Computed values

compound  space group  system  theory  remark  result  expt.
VFe intermetallic  Pm-3m, #221  -  PBE  -  bulk modulus 197 GPa  bulk modulus = 176 GPa (ultrasonic pulse-echo)
sodium barium iodide NaBaI3  Cm, #8  -  r²SCAN  -  energy of formation -1.78 eV/atom  -
yttrium ruthenium aluminum silicide Y3RuAl3Si2  P-62m, #189  -  r²SCAN  -  volume 19.4 Å³/atom  -
CaLaNi2Sb2  P63/mmc  -  r²SCAN  -  density 6.41 g/cm³; energy above competing phases 45 meV/atom; cohesive energy 4.25 eV/atom; states at Fermi level 0.45 per eV per atom  -
cesium tin fluoride Cs4SnF6  Cm, #8  -  r2SCAN+rVV10  -  energy above competing phases 24 meV/atom  -
zinc molybdenum chloride ZnMoCl4  Cm, #8  -  r2SCAN+U+rVV10  -  calculated least direct gap 3.48 eV  -
cesium strontium tantalum oxide CsSrTaO4  Cmcm, #63  -  HSE06  -  energy of formation -2.69 eV/atom  -
Zr3Sb  Pm-3n  -  PBE  -  density 7.40 g/cm³; cohesive energy 5.74 eV/atom; states at Fermi level 1.43 per eV per atom  -
full-Heusler Fe2TaAl  Fm-3m  -  PBE  -  shear modulus 140 GPa; Young's modulus 347 GPa  -
ordered Ta0.5Nb0.5O2Cl  P2_1/m, #11  -  r2SCAN+rVV10  -  energy of formation -2.60 eV/atom  -
Pd2Tl intermetallic  Pnma, #62  -  r²SCAN  -  density 13.30 g/cm³; energy above competing phases 19 meV/atom; cohesive energy 3.67 eV/atom; states at Fermi level 0.42 per eV per atom  -
ordered Cs0.5K0.5FeO2  I-4, #82  -  r²SCAN  -  largest atomic moment 3.49 μB; magnetisation 0.00 T; lead of parallel spins over the best other order -468 meV per magnetic atom  -
cobalt(IV) fluoride  Fdd2, #43  -  r2SCAN+U  -  lead of parallel spins over the best other order -6 meV per magnetic atom  -
dicesium chromium tetrachloride  Cmce, #64  -  r2SCAN+rVV10  -  calculated least direct gap 1.07 eV  -
erbium vanadate  I4_1/a, #88  -  r²SCAN  -  volume 11.5 Å³/atom  ErVO4 (I41/amd): volume = 13.17 Å³/atom (diffraction)
chromium titanium tantalum oxide CrTiTaO6  P4_2nm, #102  -  r2SCAN+U  -  density 6.48 g/cm³; energy above competing phases -1 meV/atom  -
CaHfCl6  P312  -  r2SCAN+rVV10  -  net moment 0.00 μB/atom  -
manganese(IV) oxide  I4_1/amd, #141  element: Li  r2SCAN+U  -  mean binding energy of Li in the voids 3.48 eV per atom; mean voltage on filling with Li 3.48 V; swelling on filling with Li 8.9 %; Li atoms taken up per formula unit 0.5; energy above rivals once filled with Li 86 meV per atom  -
RaSr2TeO6  Imm2, #44  -  r²SCAN  -  calculated least direct gap 3.91 eV  -
Ni2FeOF5  Pmn2_1, #31  -  r2SCAN+U  -  largest altermagnetic splitting 0.03 eV; mean altermagnetic splitting 0.002 eV; lead of the best altermagnetic order over the best other 3.0 meV per magnetic atom  -
PbSO3  P21/m  -  HSE06  -  calculated band gap 4.36 eV  -
Li2GeIrO6  Pnn2  -  r²SCAN  -  largest atomic moment 1.02 μB; magnetisation 0.00 T; lead of parallel spins over the best other order -83 meV per magnetic atom  -
strontium iron ruthenium oxide Sr2FeRuO6  I4/mmm, #139  -  r²SCAN  -  net moment 0.00 μB/atom  -
KAg2NbSe4  Ama2  -  r2SCAN+rVV10  -  net moment 0.00 μB/atom  -
K2MnF4  I4/mmm  -  r²SCAN  -  density 3.04 g/cm³; energy above competing phases 1 meV/atom; cohesive energy 4.19 eV/atom  density = 3 g/cm³ (K2NiF4 type, pycnometry)
potassium thallium telluride KTlTe2  I4/mcm, #140  -  HSE06  -  energy of formation -0.62 eV/atom  -
Ti2TcAu intermetallic  Fm-3m, #225  -  r²SCAN  -  energy of formation -0.43 eV/atom  -
PtBe3  Pm-3n  -  PBE  -  density 9.05 g/cm³; energy above competing phases 143 meV/atom; cohesive energy 4.57 eV/atom; states at Fermi level 0.39 per eV per atom  -
uranium titanium oxide U2TiO6  P2/c, #13  -  r²SCAN  the magnetic order is undecided  net moment 0.44 μB/atom  -
cesium iridium oxide Cs2IrO3  Immm, #71  -  r²SCAN  -  calculated band gap 0.00 eV  -
TlYI4  P21/c  -  r²SCAN  -  energy of formation -1.33 eV/atom  -
Ca2ZnAl3 intermetallic  R-3m, #166  -  r²SCAN  -  density 3.03 g/cm³; energy above competing phases 11 meV/atom; cohesive energy 3.08 eV/atom; states at Fermi level 0.49 per eV per atom  -